Calculated properties

We ran LDA on SrMg₂Lu (P4/mmm) (remark: doubtful) and found that its avg. Fermi velocity vF is 2.641 10⁵ m/s. When SnGe₄C (I-4m2) (pressurized to 1 GPa) is calculated with LDA (remark: without LO-TO splitting), the highest optical phonon frequency at Γ is 514 cm⁻¹. We ran WC on MnAu₃S₄ (I-42m) and found that its net spin moment is 0.26 μ_B/atom. When AlW₄ (I4/m) is calculated with BLYP, the average volume per atom is 16.5 Å³/atom. We ran HSE06 on KAuI₂ (P6₃/mmc) and found that its computed electronic band gap is 4.11 eV. When ordered Cd₀.₆Hg₀.₄Se (R3m) (cell parameters taken from Cd₃Hg₂S₅) is calculated with PBEsol+D3, the computed minimum vertical band gap is 0.147 eV. When TiV₂Sb (P4₂/mmc) is calculated with rev-vdW-DF2, the DOS within ~0.2 eV of EF is 1.306 states/eV per atom. In the lab, unstrained ZnTe (F-43m) shows a band gap of 2.28 eV (298 K). We ran DD-RSH-CAM on ZnTe (P6₄22) (ε_[0001] = +0.75%, uniaxial) and found that its computed minimum vertical band gap is 1.383 eV. We ran AM05 on FeSnSi (I4/mmm) and found that its DOS within ~0.4 eV of EF is 0.630 states/eV per atom, its spin polarization near EF is 17.82 % and its largest atomic spin magnetic moment is 0.342 μ_B. We ran r2SCAN+SOC on Hf2AlSi2 (Immm) and found that its DOS within ~0.2 eV of EF is 0.380 states/eV per atom. We ran GFN1-xTB (tight binding) on HfPt₈ (I4/mmm) and found that its average volume per atom is 18.1 Å³/atom. When CsAlTe₂ (C2) is calculated with SOGGA, the average volume per atom is 44.9 Å³/atom. When MgGa₂SiO₆ (I4/m) is calculated with LDA, the computed minimum vertical band gap is 0.634 eV. Experimentally, unstrained Mo (Im-3m) has a volume of 15.59 Å³/atom (diffraction). We ran PBEsol on bcc Mo (ε_[001] = +1.5%, uniaxial) and found that its average volume per atom is 15.4 Å³/atom. We ran r2SCAN on Au2SiSb (R3m) and found that its DOS within ~0.2 eV of EF is 0.452 states/eV per atom, its avg. Fermi velocity vF is 8.862 10⁵ m/s, its orientationally averaged unscreened plasma frequency is 7.244 eV, its in-plane Drude plasma frequency is 7.346 eV, its bare c-axis plasma frequency ωp,c is 7.036 eV and its ρ0λ averaged over transport directions is 9.284 10⁻¹⁶ Ω m². When double perovskite Sr₂AlNbO₆ is calculated with PBEsol, the average volume per atom is 11.7 Å³/atom. We ran PET-OMAD-S (machine-learned potential) on V₂Ga (I4/mmm) and found that its VRH shear modulus G is 63.70 GPa, its aggregate Young's modulus Y (VRH) is 168.4 GPa, its C11 is 214.9 GPa, its C12 is 171.2 GPa, its C13 is 100.3 GPa and its C33 is 247.9 GPa. When AlInTe2 (Cm) is calculated with LDA, the DOS within ~0.4 eV of EF is 0.247 states/eV per atom. We ran TPSS on hcp Ru (P63/mmc) and found that its DOS within ~0.2 eV of EF is 0.817 states/eV per atom and its avg. Fermi velocity vF is 6.431 10⁵ m/s. When Ti5AlC2 (P-6m2) is calculated with PET-OMAD-S (machine-learned potential), the average volume per atom is 13.7 Å³/atom. When PbSnSeTe (R-3m) is calculated with rev-vdW-DF2, the ΔHf is -0.44 eV/atom. We ran PBEsol on Y₂Tl₂Te₃S (Cm) and found that its ΔHf is -1.14 eV/atom. We ran HSE06 on Nb₃TiMo₄ (P4/mmm) and found that its DOS within ~0.2 eV of EF is 0.753 states/eV per atom. When CaBeSbH (P3m1) is calculated with AM05, the computed electronic band gap is 1.26 eV. When LiLa₂CuO₂S₂ (P-4m2) is calculated with r2SCAN (remark: without LO-TO splitting), the highest optical phonon frequency at Γ is 486 cm⁻¹. We ran WC on Y3TiN4 (Cmmm) and found that its average volume per atom is 12.9 Å³/atom. We ran r2SCAN on Li4Pd4Ge (I4/mmm) and found that its average volume per atom is 13.7 Å³/atom. When CaMgCu (I4mm) is calculated with PBEsol, the computed electronic band gap is 0.00 eV. We ran HSE06 on K₂Mg₂Si₂O₇ (P-31m) (pressurized to 1.5 GPa) and found that its volume strain εV is -1.223 %. When ScCuMnGe2 (I-4m2) is calculated with PBEsol+SOC, the net spin moment is 0.57 μ_B/atom. We ran PBEsol+DMFT on Pt₂Pd₃Li (P4/mmm) and found that its computed electronic band gap is 0.00 eV. We ran PBEsol on Cr₃N₂ (R-3m) (cell parameters taken from Mo₃N₂) and found that its lowest Γ-point phonon frequency excluding acoustic modes (imaginary reported as negative) is 130.6 cm⁻¹.